Compound & Space group & Case & Functional & Remark & Result & measured \\
\hline
2H-WSSe & - & ultrathin sheet, 2 layers & HSE06@PBE & doubtful & E$_{vac}$ − E$_{CBM}$ 4.4 eV & - \\
CrAlO$_2$Cl$_2$ & Pmm2 & - & rev-vdW-DF2 & - & formation energy from the elements -2.1 eV atom⁻¹ & - \\
indium monotelluride & P-6m2 & - & GLLB-SC & - & calculated electronic band gap 0.5 eV & InTe (I4/mcm): band gap = 0.22 eV (polycrystal, optical absorption) \\
Ga$_3$PSb$_2$ & Imm2 & (100) surface plane, 6.2 Å film & PET-OMat-S+D3(BJ) (machine-learned potential) & - & γ$_{surf}$ 0.7 J m⁻² & - \\
Al2TeSe & R3m & sheet, 3 layers & PBE+D3(BJ) & doubtful & E$_{vac}$ − E$_{CBM}$ 3.8 eV & - \\
InAl2GaAs3Sb & Cm & - & r2SCAN & - & cell volume per atom 26 Å3/atom & - \\
AuSn & - & (10-10) film, about 12 Å thick & r²SCAN+rVV10+SOC & - & calculated electronic band gap 0.0 eV & - \\
Sr2ZrTiO6 & Fm-3m & - & rigid-ion Morse (force field) & - & cell volume per atom 13 Å3/atom & - \\
InGa$_2$Al$_2$As$_5$ & R3m & (11-20) surface plane, 6.1 Å film & PBEsol & - & ionisation energy 5.1 eV & - \\
Fe4Ni & Fmmm & (010) surface, 8.0 Å film & PBEsol & - & magnetization M 2.3 μ_B/atom & - \\
2H-silicon carbide & P6$_3$mc & (10-10) surface plane, 8.0 Å film, hydrogen-capped & r2SCAN & - & E$_{vac}$ − E$_{CBM}$ 1.8 eV & - \\
K$_3$TaNbSbO$_9$ & Amm2 & - & revPBE & - & calculated electronic band gap 2.4 eV & - \\
body-centered cubic niobium & - & (001) surface plane, 6.6 Å film & rev-vdW-DF2 & doubtful: it includes the strain energy of another functional's geometry & γ$_{surf}$ 2.9 J m⁻² & Nb (Im-3m): mean surface energy = 2.1 J/m² (high temperature, near melting point) \\
InF3 & R-3c & (11-20) surface, 13.5 Å film & HSE06@PBE & - & ionisation energy 11.5 eV & - \\
wurtzite mercury selenide & P6$_3$mc & (11-20) surface plane, 8.9 Å film & HSE06 & - & calculated electronic band gap 1.5 eV & bulk HgSe (F-43m): band gap = 0.0 eV (zero-gap material) \\
Ga$_5$AlAs$_4$Sb$_2$ & P1 & neutral As vacancy (site 2 of 4), 24-atom cell, from the pure elements & rSCAN & doubtful: it includes the strain energy of another functional's geometry & formation energy E$_f$ 2.9 eV & - \\
CdSn$_5$O$_6$ & Pmm2 & - & PBE+D3(BJ) & - & DOS near E$_F$ (about ±0.4 eV) 0.128 states/eV per atom & - \\
ordered Zr$_{0.5}$Ti$_{0.5}$Si$_2$ & F222 & - & PBEsol & - & lattice parameter a 4.926 Å; lattice constant b 8.423 Å; c 8.734 Å; ρ$_{calc}$ 4.608 g/cm³; avg. NN distance r$_{NN}$ 2.589 Å; shortest interatomic distance 2.573 Å & - \\
Ti$_4$C$_3$N & Pm-3m & neutral native C interstitial, 32-atom cell & PBEsol & - & DOS near E$_F$ (about ±0.4 eV) 0.257 states/eV per atom & - \\
wolframite-type nickel tungstate & - & - & SevenNet-l3i5 (machine-learned potential) & - & cell volume per atom 11 Å3/atom & volume = 10.65 Å³/atom (diffraction) \\
TaNbCN & P3m1 & Zr substituting for Nb, 11.1% Zr & LAK & - & DOS near E$_F$ (about ±0.4 eV) 0.376 states/eV per atom & - \\
Li$_2$ScBiS$_4$ & C2/m & (010) surface plane, 5.7 Å film & SCAN & - & ionisation energy 5.2 eV & - \\
hexagonal GST124 & - & - & r2SCAN & doubtful: it includes the strain energy of another functional's geometry & formation energy from the elements 0.0 eV atom⁻¹ & formation enthalpy = -79.14 kJ/mol, or -0.1172 eV/atom (layered tetradymite-like, 298 K, silver-saturated, extrapolated from 455-505 K, EMF of galvanic cells) \\
Hf$_5$CN$_4$ & I4/m & neutral interstitial H, 30-atom cell & LAK & - & DOS near E$_F$ (about ±0.4 eV) 0.257 states/eV per atom & - \\
In5GaP6 & P31m & - & PBE & - & bulk modulus K 62 GPa & - \\
CdBiO$_2$Cl & P2$_1$/m & ultrathin sheet, 1 layer & PBE+D3 & - & ionisation energy 6.6 eV & - \\
Fe$_2$CoNi & P4/mmm & (110) surface plane, 5.1 Å film & LDA & - & avg. NN distance r$_{NN}$ 2.392 Å; slab thickness between the outermost nuclei 3.454 Å; shortest interatomic distance 2.383 Å & - \\
Cd$_3$S$_2$Se & Imm2 & - & PET-OMAD-S (machine-learned potential) & - & cell volume per atom 26 Å3/atom & - \\
ordered Mg$_{0.5}$Cd$_{0.5}$Te & R3m & (11-20) surface plane, 6.9 Å film & PBEsol & - & ionisation energy 5.5 eV & - \\
W2S3Se & Cm & sheet, 1 layer & HSE06@PBE & - & calculated electronic band gap 2.4 eV & - \\
BiVN$_2$F$_2$ & Cmmm & (010) surface plane, 3.8 Å film & MACE-MPA-0 (machine-learned potential) & - & γ$_{surf}$ 0.4 J m⁻² & - \\
CoFe & P2$_1$/m & (010) surface plane, 5.9 Å film & PET-OMat-S (machine-learned potential) & - & γ$_{surf}$ 2.4 J m⁻² & - \\